{"compound": "anatase TiO₂", "space_group": "I4₁/amd, #141", "system": "at 6 GPa", "method": "GW (G0W0@PBE)", "theoretical band gap [eV]": 3.55, "observed": "TiO2 (anatase, I41/amd) at ambient pressure: band gap = 3.3 eV (powder, UV-vis diffuse reflectance)"}
{"compound": "LaInSc₂O₆", "space_group": "R32, #155", "method": "DFT (PBEsol)", "volume [Å³ per atom]": 12.7}
{"compound": "MgZnSe₂", "space_group": "Cm, #8", "method": "DFT (PBEsol)", "density [g/cm³]": 4.235, "mean distance to the nearest neighbour [Å]": 2.476, "lattice constant a [Å]": 15.10, "lattice constant b [Å]": 4.088, "lattice constant c [Å]": 7.111, "β of the conventional cell [°]": 117.8}
{"compound": "CrMoN₂", "space_group": "P3̄m1, #164", "system": "+1.2% biaxial strain in the (0001) plane", "method": "DFT-LDA", "remark": "doubtful", "volume [Å³ per atom]": 8.9}
{"compound": "CdAl₂CGe", "space_group": "P3m1, #156", "method": "DFT (PBE)", "volume [Å³ per atom]": 18.8}
{"compound": "SnGe2HfO8", "space_group": "Cmm2", "method": "PET-MAD-S 1.6 (machine-learned potential)", "lowest optical phonon at the zone centre (negative if imaginary) [cm⁻¹]": 100.3}
{"compound": "Ga3PAs2", "space_group": "P3m1", "system": "on the lattice of In3PAs2", "method": "DFT (PBEsol)", "remark": "doubtful: the k-mesh, or the interpolation on it, may be too coarse", "transverse speed of sound in a polycrystal [km/s]": 2.750, "elastic Debye temperature [K]": 295.2}
{"compound": "Nb₂CrSe₄", "space_group": "C2/m, #12", "system": "-1% uniaxial strain along [100]", "method": "BLYP", "remark": "doubtful", "density of states within about 0.2 eV of the Fermi level [states/eV per atom]": 1.082, "energy relative to the unstrained cell [meV/atom]": 0.803, "uniaxial stress, positive in tension [GPa]": -1.171}